{"formula": "KBa5Fe7O16", "sg": "I-4", "xc": "r²SCAN+U", "shear modulus G [GPa]": 28, "Young's modulus [GPa]": 74}
{"formula": "MnSi2B2O8", "sg": "P-31c", "xc": "r²SCAN+U", "shear modulus G [GPa]": 74, "Young's modulus [GPa]": 190}
{"formula": "Sb4Te3", "sg": "P-3m1", "xc": "r²SCAN+rVV10", "shear modulus G [GPa]": 22, "Young's modulus [GPa]": 55}
{"formula": "AgSbSe", "sg": "Pnma", "xc": "r²SCAN+rVV10", "shear modulus G [GPa]": 8, "Young's modulus [GPa]": 24}
{"formula": "wurtzite AlAs", "sg": "P63mc", "measured": "AlAs (F-43m): shear modulus = 44 GPa, Young's modulus = 116 GPa", "xc": "r²SCAN", "shear modulus G [GPa]": 44, "Young's modulus [GPa]": 110}
{"formula": "W2Re10C7", "sg": "R-3m", "xc": "r²SCAN", "shear modulus G [GPa]": 279, "Young's modulus [GPa]": 684}
{"formula": "TiNb2Fe4Sn", "sg": "P4/mmm", "xc": "r²SCAN", "shear modulus G [GPa]": 74, "Young's modulus [GPa]": 191}
{"formula": "NaAcAlNbO6", "sg": "R3", "xc": "r²SCAN", "shear modulus G [GPa]": 100, "Young's modulus [GPa]": 254}
{"formula": "Hg2ZnSe2Br2", "sg": "C2", "xc": "r²SCAN", "shear modulus G [GPa]": 7, "Young's modulus [GPa]": 18}
{"formula": "α-manganese(II) telluride", "measured": "MnTe (F-43m): Young's modulus = 34 GPa (film, nanoindentation on the)", "xc": "r²SCAN", "shear modulus G [GPa]": 25, "Young's modulus [GPa]": 65}
{"formula": "Cs10Rb2TiPb5Sn3S4", "sg": "P1", "xc": "r²SCAN+rVV10", "shear modulus G [GPa]": 5, "Young's modulus [GPa]": 13}
{"formula": "Fe2AlVO6", "sg": "R3", "xc": "r²SCAN+U", "shear modulus G [GPa]": 93, "Young's modulus [GPa]": 244}
{"formula": "Mn2VF6", "sg": "P-31m", "xc": "r²SCAN+U", "shear modulus G [GPa]": 34, "Young's modulus [GPa]": 90}
{"formula": "Ca2La4Ni3N6", "sg": "I4/mmm", "xc": "r²SCAN", "shear modulus G [GPa]": 53, "Young's modulus [GPa]": 137}
{"formula": "LuCr2Mo5O12", "sg": "R3", "xc": "r²SCAN+U", "shear modulus G [GPa]": 74, "Young's modulus [GPa]": 197}
{"formula": "Sr2MnMoO6", "sg": "P21/c", "xc": "r²SCAN", "shear modulus G [GPa]": 62, "Young's modulus [GPa]": 161}